r²SCAN predicts that Mg6RhIr2 (space group #164) has an atomic volume of 16.3 Å3/atom. r²SCAN gives Li4Y3PaSe8 (space group #166) an atomic volume of 23.4 Å3/atom. r²SCAN+rVV10 gives Cs2Bi2PuS6 (space group C2/m) an atomic volume of 31.9 Å3/atom. r²SCAN predicts that RhPtSn (space group #194) has an atomic volume of 16.3 Å3/atom. r²SCAN predicts that CoRhSn4 (space group #15) has an atomic volume of 21.2 Å3/atom. r²SCAN+rVV10 gives K2NaAgSe2 (space group #72) an atomic volume of 26.6 Å3/atom. r²SCAN predicts that Er5S7 (space group #12) has an atomic volume of 22.1 Å3/atom. r²SCAN gives ordered Hf0.5Ti0.5Ni2 (space group #216) an atomic volume of 12.9 Å3/atom. r²SCAN predicts that CoZnSb (space group #62) has an atomic volume of 16.6 Å3/atom. r²SCAN gives Ti2PdAl (space group #65) an atomic volume of 15.8 Å3/atom. r²SCAN gives Mn2Co (space group #63) an atomic volume of 12.4 Å3/atom. r²SCAN predicts that V2RhPd3 (space group #25) has an atomic volume of 14.2 Å3/atom. r²SCAN+rVV10 gives C3H8INO2 (space group #14) an atomic volume of 11.4 Å3/atom. As measured, it has a volume of 11.74 Å³/atom (100 K, diffraction). r²SCAN gives ordered Ba0.125Ca0.875 (space group #225) an atomic volume of 46.0 Å3/atom. r²SCAN gives Y2PtCu3Ge4 (space group #115) an atomic volume of 17.2 Å3/atom. r²SCAN predicts that Pr2(CO3)3 (space group #199) has an atomic volume of 15.1 Å3/atom. r²SCAN+rVV10 predicts that 0D Cs3Sb2I9 has an atomic volume of 44.7 Å3/atom. Experimentally, Cs3Sb2I9 (P-3m1) has a volume of 46.04 Å³/atom (diffraction). r²SCAN gives GdSb2O4I (space group #123) an atomic volume of 17.6 Å3/atom. r²SCAN+rVV10 gives RbNaReBr6 (space group #163) an atomic volume of 34.8 Å3/atom. r²SCAN+rVV10 predicts that K3Y2SbTe6 (space group #12) has an atomic volume of 35.1 Å3/atom. r²SCAN gives Ba2Zn6Sn3 (space group #189) an atomic volume of 24.6 Å3/atom. r²SCAN predicts that Sc3SbS (space group #15) has an atomic volume of 21.9 Å3/atom. r²SCAN gives BaCe2NiS5 (space group I4/mcm) an atomic volume of 23.2 Å3/atom. r²SCAN gives Zr2ZnIn3 (space group #65) an atomic volume of 20.8 Å3/atom. r²SCAN+rVV10 gives TlCeS2 (space group #166) an atomic volume of 28.1 Å3/atom. r²SCAN+rVV10 gives SnAs4Te7 (space group P-3m1) an atomic volume of 28.6 Å3/atom. r²SCAN gives PdPb2 (space group I4/mcm) an atomic volume of 23.6 Å3/atom. Experimentally, it has a volume of 22.95 Å³/atom (diffraction). r²SCAN gives Ca2AlSn2 (space group #12) an atomic volume of 27.3 Å3/atom. r²SCAN predicts that SrBr2·2H2O (space group #15) has an atomic volume of 15.0 Å3/atom. r²SCAN gives DyBe13 (space group #226) an atomic volume of 9.4 Å3/atom. r²SCAN gives Sr2TaNb4O9 (space group P4/mmm) an atomic volume of 13.0 Å3/atom. r²SCAN+rVV10 predicts that CsLiIn2Br8 (space group #155) has an atomic volume of 33.7 Å3/atom.